According to GGA-PBE, Zn6SSe3Te2 (P3m1) (at 4.5 GPa) has a change in cell volume of -6.950 %.
According to HSE, a free-standing 2D crystal of PtTaVS$_{6}$ has a largest on-site spin moment of 1.801 Bohr magnetons.
Experimentally, unstrained WSe2 (P63/mmc) has a static permittivity of 9 (along c). According to PBE+D3(BJ), 2H-WSe$_{2}$ (-1.5% equibiaxial strain in (0001)) has a static k value of 13.3.
At the PBE+U level, Cs$_{2}$MnV$_{4}$O$_{13}$ (I4mm) shows a volume of 19.6 A^3/atom.
According to GGA-PBEsol, LuLaPCl (R3m) has a volume of 22.9 A^3/atom.
Experiment gives unstrained HfSiO4 (I41/amd) a volume of 10.73 Å³/atom (diffraction). According to GGA-PBE, HfSiO$_{4}$ (Cmmm) (+1.2% equibiaxial strain in (001)) has a volume of 10.6 A^3/atom.
According to GGA-PBEsol, alpha-MnSO$_{4}$ (remark: doubtful) has a calculated band gap of 1.22 eV.
At the PET-MAD-S 1.6 (machine-learned potential) level, YGaSe2H2 (Pmm2) shows a volume of 15.5 A^3/atom.